Simulation summary

GFN1-xTB (tight binding) gives Ga2Al2As3Sb (space group R3m) a B0 of 61 GPa.

PBEsol+DMFT predicts that HfFe4Al8 (space group I4/mmm, No. 139) (pressure: 5 GPa) has a largest screened d-shell local moment in the paramagnetic phase of 0.823 Bohr magnetons, a maximum equal-time d-shell moment of 1.821 Bohr magnetons and a quasiparticle mass renormalization of 2.300.

r²SCAN gives CaIn2Sb (space group P4/mmm, No. 123) (remark: doubtful) an avg. Fermi velocity vF of 8.039 10⁵ m/s.

r²SCAN predicts that WB (tungsten monoboride) (space group I4_1/amd, No. 141) (fixed MnB cell) has a B0 of 788 GPa.

PBEsol predicts that LaRuAl (space group C2/m, No. 12) has a near-Fermi-level density of states (DOS, window half-width ≈ 0.2 eV) of 0.651 states/eV per atom, a Hill shear modulus of 33.97 GPa, a VRH-averaged elastic modulus E of 89.00 GPa, a ν (Hill average) of 0.310, a longitudinal acoustic velocity (polycrystalline average) of 4.217 km/s and a transverse sound velocity vt of the polycrystalline aggregate of 2.213 km/s.

LDA gives TaFeGa5 (space group P4/mmm) (-2.25% biaxial strain in the (001) plane) a cell volume per atom of 14.4 Å³ per atom.

r2SCAN+rVV10 gives Ti2SeS (space group P-3m1) a ΔEf of -1.47 eV atom⁻¹.

r2SCAN+D3(BJ)-ATM predicts that BaCuSO (space group Pmmm) (-1.5% uniaxial strain along [001]) has a near-Fermi-level density of states (DOS, window half-width ≈ 0.2 eV) of 0.340 states/eV per atom and an avg. Fermi velocity vF of 4.918 10⁵ m/s.

PET-OMAD-S (machine-learned potential) gives Nb3Mo5 (space group Imm2) a B0 of 216 GPa.

PET-OMat-S (machine-learned potential) predicts that Gd2S2Te (space group P-3m1, No. 164) has a ΔEf of -1.89 eV atom⁻¹.

HSE06 gives Ca6AlSnO2 (space group Fm-3m, No. 225) (+3% biaxial strain parallel to (001)) a near-Fermi-level density of states (DOS, window half-width ≈ 0.2 eV) of 0.249 states/eV per atom.

r2SCAN+D3(BJ) predicts that HfTa2S2Se4 (space group P3m1) (+3% biaxial strain in the (0001) plane) has an a-axis lattice constant of 3.575 angstrom, a unit-cell parameter c of 19.49 angstrom, a calculated density of 7.086 g/cc, an average distance from each atom to its closest neighbor of 2.608 angstrom, a shortest S nearest-neighbour distance of 2.573 angstrom and a distance from S to its farthest first-shell neighbor of 2.574 angstrom.

SG4 gives Cs2KRhF6 (space group Fm-3m) a cell volume per atom of 18.7 Å³ per atom.

rVV10 gives CO2 (space group P42/mnm) a cell volume per atom of 14.0 Å³ per atom. In the lab, CO2 (Pa-3) shows a volume of 14.82 Å³/atom (150 K, diffraction).

LDA+SOC predicts that WP (tungsten monophosphide) (space group I4_1md, No. 109) has a cell volume per atom of 14.1 Å³ per atom. In experiments on WP (Pnma), the volume is 14.39 Å³/atom (diffraction).

HSE06 gives PbAs2O6 (space group P-31m) (on the lattice of PbV2O6) an electron band mass of 0.37 m_e.

BLYP predicts that Zr2VSb (space group P4/mmm, No. 123) (remark: doubtful: it includes the strain energy of another functional's geometry) has a ΔEf of -0.13 eV atom⁻¹.

PBEsol predicts that KLaZrTiO6 (space group F-43m, No. 216) has a cell volume per atom of 12.8 Å³ per atom.

PBEsol gives NbPd5Si (space group P4/mmm) a softest optical mode frequency at q = 0 (negative if unstable) of 104.2 cm^-1.

HSE06 gives Ba2CdAs2 (space group Ibam, No. 72) a ΔEf of -1.06 eV atom⁻¹.

PBEsol gives Ba2ZrTiO6 (space group P4/mmm) a softest optical mode frequency at q = 0 (negative if unstable) of -270.0 cm^-1, an ε∞ (isotropic average) of 5.702 and a static refractive index n(0) averaged over directions of 2.388.

TASK gives Ni7CuIn4 (space group P-6m2, No. 187) a near-Fermi-level density of states (DOS, window half-width ≈ 0.4 eV) of 0.612 states/eV per atom.

v2-sregTM predicts that Lu2CoCuO6 (space group R-3, No. 148) (fixed La2CoCuO6 cell) has a net magnetization of 0.20 Bohr magnetons per atom.

optB88-vdW predicts that WInOBr4 (space group C2/m, No. 12) has a near-Fermi-level density of states (DOS, window half-width ≈ 0.2 eV) of 0.823 states/eV per atom.